DFT results

Task: estimate the r2SCAN result for the (110) SiO<sub>2</sub> surface (C222<sub>1</sub>) (film 13.1 angstroms in thickness).
Answer: average nearest-neighbor distance 1.590 Å, height difference between the highest and lowest nuclei in the film 10.76 Å and min. internuclear distance 1.529 Å

Q: What does PBE give for the (100) Pb<sub>6</sub>S<sub>5</sub>Se surface (C2/m) (film 12.8 angstroms in thickness)?
A: The E<sub>vac</sub> − E<sub>VBM</sub> is 4.51 eV.

Task: estimate the r2SCAN result for a freestanding sheet of ordered W<sub>0.5</sub>Mo<sub>0.5</sub>O<sub>3</sub> (Amm2) (layer count 1).
Answer: computed E<sub>g</sub> 0.25 eV

Q: What does PBE give for the (101) L10 FeNi surface (film 4.1 angstroms in thickness)?
A: The surface energy per unit area is 2.10 J m-2.

Task: estimate the LAK result for a sheet of α-GeSe (Pnma) (3 layers).
Answer: electron affinity (EA) 3.49 eV
Experiment gives GeSe (Pnma) an electron affinity of 4.27 eV (ionisation energy less the band gap).

Task: estimate the PBE result for nitrogen replacing oxygen (N<sub>O</sub>) (next to 1 Ge and 2 Hf) in HfGeO<sub>4</sub> (Cmmm) (dopant: N, 25%).
Answer: total spin magnetic moment of the cell 1 Bohr magnetons and largest local magnetic moment (spin contribution) 0.574 Bohr magnetons

Task: estimate the PBE result for In2Ga3AlN6 (Pm).
Answer: unit-cell parameter a 5.736 Å, b-axis lattice constant 3.313 Å and c lattice constant 8.189 Å

Q: What does PET-OMat-S (machine-learned potential) give for PtSn<sub>3</sub>Se<sub>2</sub>S<sub>6</sub> (R-3m)?
A: The G<sub>VRH</sub> is 24.13 GPa, the VRH-averaged elastic modulus E is 60.12 GPa, the C<sub>11</sub> is 67.31 GPa, the C<sub>12</sub> is 21.56 GPa, the C<sub>13</sub> is 22.20 GPa and the C<sub>33</sub> is 92.14 GPa.